At the HSE level, monoclinic AgWO3(OH)·H2O (P21) shows a calculated least direct gap of 3.08 eV.

At the r²SCAN level, tetragonal CMg7Pt2 (I4/mmm) shows a formation energy of -0.25 eV/atom.

According to HSE, PbCl2-type tin(II) chloride has a calculated band gap of 3.48 eV. In experiments on it, the band gap is 3.9 eV (300 K, diffuse reflectance).

At the r²SCAN+rVV10 level, orthorhombic Ca3Ga2Zn2 (Immm) shows a volume of 23.5 Å³/atom.

According to GGA-PBEsol, Na2HPO4 (Pmn21) has a formation energy of -2.05 eV/atom. Measurements on Na2HPO4 (P21/m) find a formation enthalpy of -1748.1 kJ/mol (298 K).

According to r²SCAN, CaP5 (P21/m) has a density of 2.55 g/cm³, a cohesive energy of 3.57 eV/atom and a states at Fermi level of 0.241 per eV per atom.

According to r²SCAN, trigonal In3Pd2Pt4Y3 (P-3m1) has a volume of 19.3 Å³/atom.

According to HSE06+D3, tetragonal AlAuCl4 (P-42c) has a calculated band gap of 3.71 eV.

At the r²SCAN level, hexagonal BaPd3Zn2 (P6/mmm) shows a resistivity at 300 K of 9.9 μΩ cm.

At the r²SCAN level, tetragonal CaGeO4Zn (I-4) shows a volume of 14.9 Å³/atom.

At the r²SCAN level, rhombohedral AcF4La3O4 (R3m) shows a formation energy of -4.15 eV/atom.

At the r²SCAN+rVV10 level, monoclinic tritin octafluoride (P21/c) (remark: with a line 99% as strong at 252 cm⁻¹) shows a strongest Raman line between 120 and 400 cm⁻¹ of 216 cm⁻¹.

According to r²SCAN, orthorhombic H3Na2Rh (Immm) has a phonon-limited resistivity at 300 K along the best direction in r2SCAN of 5.39 μΩ cm, a ratio of the highest to the lowest resistivity by direction in r2SCAN of 75.69, a phonon-limited resistivity at 77 K by Ziman's formula in r2SCAN of 1.15 μΩ cm, a rise of the phonon-limited resistivity with temperature at 300 K of 0.46 % per K, a Drude lifetime of the electrons at 300 K in r2SCAN of 42.7 fs and a plasma energy in r2SCAN of 3.59 eV.

According to r²SCAN, rhombohedral CdO6TeZn2 (R3) has an electron effective mass of 0.24 m_e.

According to r²SCAN+rVV10, monoclinic Cs2SSeTe (Cc) has an energy above competing phases of 3 meV/atom.

According to r²SCAN+rVV10, fully quasi-harmonic, K2HgSiSe4 (I-42m) has a mean linear thermal expansion at 300 K in the full quasi-harmonic approximation by r2SCAN of 29.5 10⁻⁶/K.

According to r²SCAN+rVV10, orthorhombic BrFSn (Aem2) has a formation energy of -1.64 eV/atom.

At the GGA-PBEsol level, Sr2PdGa3 (P-6m2) shows a formation energy of -0.57 eV/atom.

At the r²SCAN+rVV10 level, orthorhombic HgNa2Sb2Sr (Pmc21) shows a magnetic moment of 0.00 μB/atom.

According to r²SCAN, orthorhombic AsIrSn (Pmn21) has a density of 11.03 g/cm³, an energy above competing phases of 81 meV/atom, a cohesive energy of 4.76 eV/atom and a states at Fermi level of 0.07 per eV per atom.

According to r²SCAN with independent particles and HSE06's gap, at 589 nm, triclinic diboron trisulfide (P1) has a birefringence at 589 nm, if that lies below the direct gap of 0.718 and a refractive index at 589 nm, if that lies below the direct gap of 2.24.

At the HSE level, monoclinic Cl2O8Zn (P21/c) shows a calculated band gap of 6.44 eV.

At the r²SCAN with spin-orbit coupling level, rhombohedral BiF3Hg (R3m) shows a valley splitting of the valence edge in r2SCAN of 0.000 meV.

At the r²SCAN, of the electrons alone, at long wavelengths level, SnGeS3 (Cc) shows a birefringence of 0.266 and a refractive index of 2.459.

At the r²SCAN+rVV10 level, trigonal O3SbTl (P-31c) shows a magnetic moment of 0.00 μB/atom.

According to r²SCAN+rVV10, monoclinic hafnium trisulfide (P21/m) has a hole mass in the heaviest direction of 4.95 mₑ, a holes' distance to the next band at their edge of 0.22 eV, an electrons' least distance to the next band, among the states near their edge of 0.64 eV, a holes' least distance to the next band, among the states near their edge of 0.01 eV and a mean electron mass within the layers of 0.45 mₑ.

According to HSE, trigonal copper barium tin sulfide (P3121) has a calculated least direct gap of 1.62 eV and a calculated band gap with spin-orbit coupling of 1.60 eV. Measurements on it find a band gap of 1.96 eV (powder, 295 K, diffuse reflectance) and a band gap of 1.88 eV (UV-vis diffuse reflectance).

At the r²SCAN level, Ti2TaB4 (Pmm2) shows a magnetic moment of 0.00 μB/atom.

According to r²SCAN+rVV10, cubic actinium nitride (Fm-3m) has a density of 9.54 g/cm³, an energy above competing phases of -165 meV/atom, a cohesive energy of 5.67 eV/atom and a states at Fermi level of 0.06 per eV per atom.

According to r²SCAN+D4, ZnAs2O3Cl2 (Pnma) has a formation energy of -1.33 eV/atom.

At the r²SCAN level, HfNbP (Pnma) shows a share of sunlight that a flat surface absorbs of 44 %, a plasmonic quality −ε1/ε2 at 633 nm of 0.00, a reflectance at 633 nm of 54 %, a transmittance of daylight through a film 10 nm thick of 19 % and a contrast of the reflectance between polarisations at 633 nm of 5 points.

At the r²SCAN level, rhombohedral As2K4Zn (R-3m) shows a magnetic moment of 0.00 μB/atom.